Calculated properties

## NiPtFe in P3m1
EAM (force field) results
remark: without LO-TO splitting
maximum zone-center phonon frequency (no LO-TO splitting): 275 1/cm

## Mo₃W in P2/m
SevenNet-l3i5 (machine-learned potential) results
remark: without LO-TO splitting
maximum zone-center phonon frequency (no LO-TO splitting): 212 1/cm

## HgSnS₂ in R3m
rev-vdW-DF2 results
remark: without LO-TO splitting
maximum zone-center phonon frequency (no LO-TO splitting): 293 1/cm

## Al₂InScN₄ in I4̄, (001) biaxial strain, ε = +2%
PBE results
remark: without LO-TO splitting
maximum zone-center phonon frequency (no LO-TO splitting): 645 1/cm

## Ga₃AlN₄ in P3m1, uniaxially strained by -2.25% along [112̄0]
PBEsol results
remark: without LO-TO splitting
maximum zone-center phonon frequency (no LO-TO splitting): 764 1/cm

## rocksalt indium mononitride in Fm3̄m
revPBE results
remark: without LO-TO splitting
maximum zone-center phonon frequency (no LO-TO splitting): 239 1/cm
measured: InN (F-43m): highest zone-centre phonon = 457 cm⁻¹ (film, Raman scattering)

## TiMoS4 in Pm
GFN1-xTB (tight binding) results
remark: without LO-TO splitting
maximum zone-center phonon frequency (no LO-TO splitting): 368 1/cm

## B1 sodium bromide, P = 2 GPa
PBE results
remark: without LO-TO splitting
maximum zone-center phonon frequency (no LO-TO splitting): 152 1/cm
measured: NaBr (Fm-3m): highest zone-centre phonon = 135 cm⁻¹ (film, far-infrared transmission)